Calculations on HfNb2Si [Cmcm, #63] with r2SCAN yield a calculated band gap of 0.0 eV. Calculations on C6H15ClN4O2 [P1] with HSE06 yield a calculated band gap of 6.5 eV. Calculations on BaMnAm2S5 [I4/mcm, #140] with HSE06 yield a calculated band gap of 0.9 eV. With HSE06, we obtain for Li2HfTiIr2Sn2 [P-4m2, #115] a calculated band gap of 1.8 eV. Calculations on Rb2Sc2SnS6 [C2/m, #12] with HSE06 yield a calculated band gap of 2.2 eV. Calculations on Li2TlCrF6 [C2/c] with HSE06 yield a calculated band gap of 5.2 eV. With r2SCAN, we obtain for SrIr2Al2 [I4/mmm, #139] a calculated band gap of 0.0 eV. With HSE06, we obtain for SrRuO3 [Cm] a calculated band gap of 1.2 eV. Experimentally, SrRuO3 (Pnma) has a band gap of 0 eV (a metal, no gap). With HSE06, we obtain for SnRuS [P21/c, #14] a calculated band gap of 0.0 eV. Calculations on Li2FeSiO4 [P21/c] with r²SCAN+U yield a calculated band gap of 3.0 eV. Calculations on K2Ca(SO4)2·H2O [P21/m] with HSE06 yield a calculated band gap of 7.5 eV. Calculations on Sr2BiAlTe5 [Cmc21] with HSE06 yield a calculated band gap of 1.8 eV.